compound & space group & case & lab value & theory & result \\
\hline
GeTa2C2Sn & P3m1 & -1% biaxial strain in the (0001) plane & - & DFT (LDA) & lattice parameter a 3.325 Å; unit cell dimension c 10.13 Å; theoretical density 9.882 g cm⁻³; mean nearest-neighbour (NN) spacing 2.148 Å; minimum distance from C to its nearest neighbors 2.010 Å; maximum distance from C to its first-shell neighbors 2.107 Å \\
monoclinic ordered Sn0.5Si0.5O2 & P2 & -1.2% (100) biaxial strain & - & DFT-PBEsol & lattice parameter a 5.786 Å; b lattice parameter 5.207 Å; unit cell dimension c 8.298 Å; theoretical density 4.239 g cm⁻³; mean nearest-neighbour (NN) spacing 1.721 Å; minimum distance from Si to its nearest neighbors 1.626 Å \\
tetragonal Co2ZnSn & P4/mmm & non-spin-polarized & - & DFT-PBEsol & lattice parameter a 3.022 Å; unit cell dimension c 5.678 Å; theoretical density 9.672 g cm⁻³; mean nearest-neighbour (NN) spacing 2.549 Å \\
tetragonal Fe2Co2PtNi & P4mm & -2.4% (001) biaxial strain & - & DFT-PBE & lattice parameter a 2.800 Å; unit cell dimension c 9.194 Å; theoretical density 11.13 g cm⁻³; mean nearest-neighbour (NN) spacing 2.456 Å; minimum distance from Fe to its nearest neighbors 2.406 Å; maximum distance from Fe to its first-shell neighbors 2.465 Å \\
ZrPtS4 & - & 2D form, -0.8% uniaxial strain along the shortest lattice vector & - & DFT-PBE & lattice parameter a 3.603 Å; b lattice parameter 5.964 Å; mean nearest-neighbour (NN) spacing 2.456 Å; thickness d from the bottommost to the topmost atom 2.990 Å; minimum distance from Zr to its nearest neighbors 2.564 Å; maximum distance from Zr to its first-shell neighbors 2.580 Å \\
cubic molybdenum & Im-3m & at 1.5 gigapascals & Mo (Im-3m) at ambient pressure: density 10.22 g/cm³ (at STP); Mo (bcc, Im-3m) at ambient pressure: a = 3.15 Å (298 K) & DFT-PBE & lattice parameter a 3.157 Å; theoretical density 10.13 g cm⁻³; mean nearest-neighbour (NN) spacing 2.734 Å; minimum distance from Mo to its nearest neighbors 2.734 Å; maximum distance from Mo to its first-shell neighbors 2.734 Å; relative volume variation -0.567 % \\
Ta3WC4 & C2/c & +0.8% uniaxial strain along [100] & - & DFT (LDA) & lattice parameter a 10.85 Å; b lattice parameter 6.228 Å; unit cell dimension c 5.375 Å; theoretical density 15.04 g cm⁻³; mean nearest-neighbour (NN) spacing 2.185 Å; minimum distance from Ta to its nearest neighbors 2.181 Å \\
MnFePt6 & P4/mmm & +1% biaxial strain in the (001) plane & - & DFT-PBE & lattice parameter a 3.955 Å; unit cell dimension c 7.757 Å; theoretical density 17.54 g cm⁻³; mean nearest-neighbour (NN) spacing 2.761 Å; minimum distance from Pt to its nearest neighbors 2.753 Å; maximum distance from Pt to its first-shell neighbors 2.796 Å \\
trigonal V2OF5 & P3_2 & - & - & PBE+U & lattice parameter a 5.321 Å; unit cell dimension c 13.49 Å \\
LiCuB2Si2 & P-3m1 & - & - & DFT-PBE & lattice parameter a 3.426 Å; unit cell dimension c 7.409 Å; theoretical density 3.269 g cm⁻³; mean nearest-neighbour (NN) spacing 2.217 Å \\
enargite-type copper thiophosphate & - & - & a = 7.289, b = 6.334, c = 6.083 Å (single crystal, 296 K, single-crystal XRD, on the paper's own axes) & DFT-r2SCAN & lattice parameter a 7.214 Å; b lattice parameter 6.286 Å; unit cell dimension c 6.035 Å; theoretical density 4.245 g cm⁻³; mean nearest-neighbour (NN) spacing 2.151 Å \\
rhombohedral TiTaC2 & R-3m & - & - & DFT-PBEsol & lattice parameter a 3.097 Å; unit cell dimension c 15.11 Å; theoretical density 10.03 g cm⁻³; mean nearest-neighbour (NN) spacing 2.181 Å \\
orthorhombic Ge15C & Amm2 & - & - & DFT-PBE & lattice parameter a 3.986 Å; b lattice parameter 15.85 Å; unit cell dimension c 11.23 Å; theoretical density 5.157 g cm⁻³; mean nearest-neighbour (NN) spacing 2.367 Å \\
trigonal ordered Sn0.125Ge0.25Si0.625 & P3m1 & +0.8% (0001) biaxial strain & - & DFT-r2SCAN & lattice parameter a 3.997 Å; unit cell dimension c 13.08 Å; theoretical density 3.710 g cm⁻³; mean nearest-neighbour (NN) spacing 2.413 Å; minimum distance from Ge to its nearest neighbors 2.436 Å; maximum distance from Ge to its first-shell neighbors 2.542 Å \\
PbFCl & P63/mmc & -0.5% uniaxial strain along [0001] & unstrained PbFCl (tetragonal, P4/nmm): density 7.05 g/cm³ (298 K) & DFT-PBE & lattice parameter a 4.261 Å; unit cell dimension c 8.346 Å; theoretical density 6.622 g cm⁻³; mean nearest-neighbour (NN) spacing 2.715 Å; minimum distance from Pb to its nearest neighbors 2.460 Å; maximum distance from Pb to its first-shell neighbors 2.460 Å \\
trigonal ordered SnS1.5Se0.5 & P3m1 & +2% (0001) biaxial strain & - & PBE+D3(BJ) & lattice parameter a 3.783 Å; unit cell dimension c 23.10 Å; theoretical density 4.787 g cm⁻³; mean nearest-neighbour (NN) spacing 2.640 Å; minimum distance from S to its nearest neighbors 2.613 Å; maximum distance from S to its first-shell neighbors 2.619 Å \\